Crystal	Space group	Case	Theory	Remark	Result	experiment
MoFeP	Pnma	(010) surface, 3.6 Å film	optB88-vdW	doubtful	work function Φ 4.65 eV	-
Hf1 Nb2 O8 V1	P2/m	-	PET-OMat-S (machine-learned potential)	-	elastic Debye temperature θD 509.2 K	-
Hf2TiVO8	C222	-	LDA	doubtful: it includes the strain energy of another functional's geometry	enthalpy of formation -3.36 eV/atom	-
C40 NbSi2(0001) surface	P6_222	4.4 Å film	r²SCAN	-	mean nearest-neighbour (NN) spacing 2.570 angstrom; height difference between the highest and lowest nuclei in the film 2.292 angstrom; closest atom–atom distance 2.570 angstrom	-
O4 Ru1 V1(010) surface	P2_1/c	4.8 Å film	r²SCAN	doubtful: it includes the strain energy of another functional's geometry	surface formation energy 1.13 J/m2	-
Sb1 Sc1 Se2 Te1	R3m	sheet, 2 layers	GGA-PBE	doubtful	valence band maximum below the vacuum level 4.01 eV	-
In1 N5 Sc3 Y1	Cm	V_Sc× (site 3 of 3), 30-atom cell	GGA-PBEsol	doubtful	total spin moment per cell 0.230 μ_B; maximum local spin moment 0.028 μ_B	-
Co1 Ru1 Si2	P4/mmm	-	optB88-vdW	-	electronic DOS in a window of about ±0.2 eV centered on the Fermi energy 0.456 states/eV per atom	-
high quartz (SiO2)	-	-	GGA-PBEsol	-	theoretical Eg 5.47 eV	SiO2 (P3221): optical gap = 8.5 eV (the onset of absorption, not the exciton's peak, at 80 K, by optical absorption, on a single crystal)
Cd1 Sc1 Sn1	P-62m	-	SevenNet-0 (machine-learned potential)	-	enthalpy of formation -0.39 eV/atom	-
O3-NaCoO2	R-3m	-	SCAN	-	theoretical largest eigenvalue gap in the neighborhood of the Fermi level 2.076 eV; theoretical HOMO-LUMO energy gap ΔEHL 2.076 eV	-
Mo1 Si1	P2_13	-	GGA-PBEsol	doubtful: it includes the strain energy of another functional's geometry	enthalpy of formation -0.42 eV/atom	-
TiAu2	I4/mmm	Nb substituting for Ti, 1 in 9	r²SCAN	-	electronic DOS in a window of about ±0.4 eV centered on the Fermi energy 0.491 states/eV per atom; spin polarization ratio near the Fermi energy 40.84 %; total spin moment per cell 5.059 μ_B; maximum local spin moment 0.470 μ_B	-
Ag2 Ga1 In1 Se4(100) surface	I-4	15.0 Å film	GGA-PBEsol	-	valence band maximum below the vacuum level 5.70 eV	-
HfMoN2	P-6m2	-	GGA-PBE	-	lowest optical phonon frequency at Γ (imaginary shown as negative) 145.9 cm^-1	-
Bi1 Sb3 Se2 Te4	Pm	sheet, 1 layer	PBE+D3(BJ)	-	cleavage energy 0.44 J/m2	-
ordered PtSe0.25S1.75	P3m1	sheet, 2 layers	r2SCAN+D3(BJ)	doubtful	valence band maximum below the vacuum level 6.05 eV	-
AlN	Fm-3m	-	HSE06@PBE	-	theoretical largest eigenvalue gap in the neighborhood of the Fermi level 5.981 eV; theoretical HOMO-LUMO energy gap ΔEHL 5.981 eV	AlN (P63mc): band gap = 6.02 eV (298 K, direct)
Cd3F2Br3Cl	Fmm2	-	SevenNet-0 (machine-learned potential)	-	bulk modulus B 25 GPa	-
monoclinic NaOH	P21/m	-	PBEsol0	-	theoretical largest eigenvalue gap in the neighborhood of the Fermi level 5.446 eV; theoretical HOMO-LUMO energy gap ΔEHL 5.446 eV	-
Ca2 O4 Sn1	Pbam	-	GGA-PBE	-	mass density 4.644 g/cc; mean nearest-neighbour (NN) spacing 2.179 angstrom; a 5.793 angstrom; b-axis lattice constant 9.825 angstrom; cell length c 3.303 angstrom; average bond length from Sn to its 6 closest atoms 2.133 angstrom	a = 5.75, b = 9.699, c = 3.266 Å (orthorhombic Pb2PtO4-type, powder XRD, on the paper's own axes)
β-GaS	-	V_Ga×, 32-atom cell	PBE+D3(BJ)	-	mean radial displacement of the defect's first coordination shell (positive outward) 0.030 angstrom; maximum host-atom displacement 0.912 angstrom	-
Al4 Ge1 O8(001) surface	C2/m	22.8 Å film	LAK	-	EA 3.91 eV	-
AuPdSn2	P-3m1	(11-20) surface, 8.5 Å film	GGA-PBEsol	-	electronic DOS in a window of about ±0.2 eV centered on the Fermi energy 0.545 states/eV per atom	-